Simulation summary

When ScCu4Ga (F-43m) is calculated with DFT-HSE06 (remark: without LO-TO splitting), the highest optical phonon frequency at Γ is 327 cm⁻¹.
When NbV3Pd8 (C2/m) is calculated with DFT-PBEsol (remark: without LO-TO splitting), the highest optical phonon frequency at Γ is 233 cm⁻¹.
When Ca2Co3Au (R-3m) (-2% (10-10) biaxial strain) is calculated with DFT-r2SCAN (remark: without LO-TO splitting), the highest optical phonon frequency at Γ is 245 cm⁻¹.
We ran DFT-PBEsol on HfNb3C2N2 (Pmmm) (remark: without LO-TO splitting) and found that its highest optical phonon frequency at Γ is 665 cm⁻¹.
When B2 CoGa (uniaxial strain ε = -1% along [001]) is calculated with DFT-HSE06 (remark: without LO-TO splitting), the highest optical phonon frequency at Γ is 243 cm⁻¹.
We ran DFT-PBEsol on Ti2NiAg (P4/mmm) (remark: without LO-TO splitting) and found that its highest optical phonon frequency at Γ is 231 cm⁻¹.
We ran DFT-HSE06 on VW (Fd-3m) (+0.75% (111) biaxial strain) (remark: without LO-TO splitting) and found that its highest optical phonon frequency at Γ is 304 cm⁻¹.
We ran PET-MAD-S 1.6 (machine-learned potential) on MoPd2 (Immm) (remark: without LO-TO splitting) and found that its highest optical phonon frequency at Γ is 222 cm⁻¹.
When LiBa4AuC2O10 (I-42m) is calculated with DFT-PBEsol (remark: without LO-TO splitting), the highest optical phonon frequency at Γ is 1416 cm⁻¹.
We ran DFT-r2SCAN on Cd2MgS3 (P63mc) (remark: without LO-TO splitting) and found that its highest optical phonon frequency at Γ is 387 cm⁻¹.
When TaCo2Al (Fm-3m) is calculated with BEEF-vdW (remark: without LO-TO splitting), the highest optical phonon frequency at Γ is 312 cm⁻¹.
We ran DFT-PBEsol on YTi2N3 (I4/mmm) (at 1.5 GPa) (remark: without LO-TO splitting) and found that its highest optical phonon frequency at Γ is 611 cm⁻¹.
When MgHf3N4 (Pm-3m) is calculated with DFT-PBEsol (remark: without LO-TO splitting), the highest optical phonon frequency at Γ is 543 cm⁻¹.
We ran DFT-r2SCAN on Sn6Se5Te (C2/m) (remark: without LO-TO splitting) and found that its highest optical phonon frequency at Γ is 134 cm⁻¹.
We ran r²SCAN+D3(BJ) on InGeAsS (P3m1) (remark: without LO-TO splitting) and found that its highest optical phonon frequency at Γ is 299 cm⁻¹.
When MgTiPdIn (P4mm) is calculated with DFT-HSE06 (remark: without LO-TO splitting), the highest optical phonon frequency at Γ is 266 cm⁻¹.
We ran PET-OMAD-S (machine-learned potential) on CuHgInTe3 (Cm) (remark: without LO-TO splitting) and found that its highest optical phonon frequency at Γ is 184 cm⁻¹.
We ran DFT-r2SCAN on InAl7N5AsP2 (Pm) (+1% uniaxial strain along [010]) (remark: without LO-TO splitting) and found that its highest optical phonon frequency at Γ is 727 cm⁻¹.
When TaWAu8 (Cmmm) is calculated with EAM (force field) (remark: without LO-TO splitting), the highest optical phonon frequency at Γ is 137 cm⁻¹.
We ran DFT-PBEsol on Ni5Sn (Cmmm) (remark: without LO-TO splitting) and found that its highest optical phonon frequency at Γ is 271 cm⁻¹.
We ran DFT-PBEsol on AuHg2GaTe4 (I-42m) (remark: without LO-TO splitting) and found that its highest optical phonon frequency at Γ is 188 cm⁻¹.
As measured, ZnS (F-43m) has a highest zone-centre phonon of 277 cm⁻¹ (Raman scattering at room temperature). When 18R-ZnS (R3m) is calculated with DFT-r2SCAN (remark: without LO-TO splitting), the highest optical phonon frequency at Γ is 341 cm⁻¹.
When AsAlNP (P2221) is calculated with DFT-PBEsol (remark: without LO-TO splitting), the highest optical phonon frequency at Γ is 783 cm⁻¹.
We ran DFT-PBEsol on PdGe (P213) (at 5 GPa) (remark: without LO-TO splitting) and found that its highest optical phonon frequency at Γ is 199 cm⁻¹.
When diphosphorus triselenide (P2Se3) (P-3m1) is calculated with DFT (LDA) (remark: without LO-TO splitting), the highest optical phonon frequency at Γ is 370 cm⁻¹.
We ran PET-MAD-S 1.6 (machine-learned potential) on Zn3Se2Te (Imm2) (remark: without LO-TO splitting) and found that its highest optical phonon frequency at Γ is 217 cm⁻¹.
We ran HISS on KAsS2 (P-3m1) (remark: without LO-TO splitting) and found that its highest optical phonon frequency at Γ is 298 cm⁻¹.
We ran DFT-r2SCAN on YIn2GaN4 (P3m1) (remark: without LO-TO splitting) and found that its highest optical phonon frequency at Γ is 662 cm⁻¹.
We ran PET-MAD-S 1.6 (machine-learned potential) on Rb2NaZnF6 (Fm-3m) (remark: without LO-TO splitting) and found that its highest optical phonon frequency at Γ is 458 cm⁻¹.
We ran r²SCAN+rVV10 on Pb2SeBr2 (R-3m) (remark: without LO-TO splitting) and found that its highest optical phonon frequency at Γ is 143 cm⁻¹.
When LiSrZnF6 (P312) (+0.75% (0001) biaxial strain) is calculated with DFT-r2SCAN (remark: without LO-TO splitting), the highest optical phonon frequency at Γ is 463 cm⁻¹.
We ran DFT (LDA) on YLa2Ga3 (P4/mmm) (remark: without LO-TO splitting) and found that its highest optical phonon frequency at Γ is 158 cm⁻¹.